{"compound": "orthorhombic ZnSb", "space_group": "Pbca", "method": "BLYP", "lattice constant a [Å]": 6.527, "lattice constant b [Å]": 7.986, "lattice constant c [Å]": 8.435, "measured": "a = 6.205, b = 7.746, c = 8.103 Å (orthorhombic ZnSb, 300 K, powder XRD, on the paper's own axes)"}
{"compound": "L10 TiRh", "method": "rVV10", "longitudinal speed of sound [km/s]": 5.54, "transverse speed of sound [km/s]": 2.43, "Debye temperature [K]": 329, "measured": "TiRh (phase not stated): Debye temperature = 383 K (calorimetric)"}
{"compound": "δ-VN", "method": "r²SCAN-L", "formation energy [eV/atom]": -1.13, "measured": "formation enthalpy = -217.2 kJ/mol, or -1.126 eV/atom (298 K)"}
{"compound": "BaMnF4", "space_group": "Cmc21", "method": "revPBE+D3", "lattice constant a [Å]": 4.284, "lattice constant b [Å]": 15.398, "lattice constant c [Å]": 6.055, "measured": "a = 4.22, b = 15.1, c = 6 Å (255 K, diffraction, on the paper's own axes)"}
{"compound": "K4Nb2S11", "space_group": "Pca21", "system": "on the r2SCAN+rVV10 structure", "method": "HSE06", "calculated band gap [eV]": 2.29}
{"compound": "Cu2ZnGeSe4", "space_group": "I-4", "system": "on the r2SCAN structure", "method": "LAK", "calculated band gap [eV]": 0.59, "measured": "band gap = 1.38 eV (powder, diffuse reflectance)"}
{"compound": "Na₂W₂O₇", "space_group": "#64", "method": "LDA", "static dielectric constant": 8.7, "measured": "static permittivity = 8.1 (ceramic, microwave frequency)"}
{"compound": "PrScO3", "space_group": "Pnma", "method": "revPBE", "volume [Å³/atom]": 13.6, "measured": "volume = 13.01 Å³/atom (298 K, diffraction)"}
{"compound": "B2 YIr", "method": "MACE-MPA-0 (a learned potential that was trained on PBE), at its own relaxed structure and not DFT's", "formation energy [eV/atom]": -0.78, "measured": "formation enthalpy = -132 kJ/mol, or -0.683 eV/atom (powder, direct synthesis calorimetry at 1473 K)"}
{"compound": "rock-salt LiBr", "space_group": "#225", "system": "r2SCAN-optimized structure", "method": "G₀W₀@HSE06", "calculated band gap [eV]": 7.89, "measured": "band gap = 7.6 eV (NaCl structure)"}
{"compound": "rock-salt NaCl", "system": "r2SCAN-optimized structure", "method": "RPA", "cohesive energy [eV per atom]": 3.23, "measured": "cohesive energy = 640.15 kJ/mol (enthalpy of atomisation at 298.15 K)"}
{"compound": "orthorhombic CuGeO₃", "method": "r²SCAN0", "spin moment of Cu [μB]": 0.80}
{"compound": "KPb2Cl5", "space_group": "P21/c", "method": "BEEF-vdW", "volume [Å³/atom]": 30.3, "measured": "volume = 27.44 Å³/atom (diffraction)"}
{"compound": "zinc-blende ZnSe", "space_group": "#216", "method": "LDA", "electronic permittivity": 7.52, "measured": "electronic permittivity = 5.7"}
{"compound": "Ba₂B₆O₉(OH)₄", "space_group": "#4", "method": "revPBE+D3", "formation energy [eV/atom]": -2.23}
{"compound": "thenardite-type Cd₂SiO₄", "method": "r²SCAN+D3", "volume [Å³/atom]": 12.4}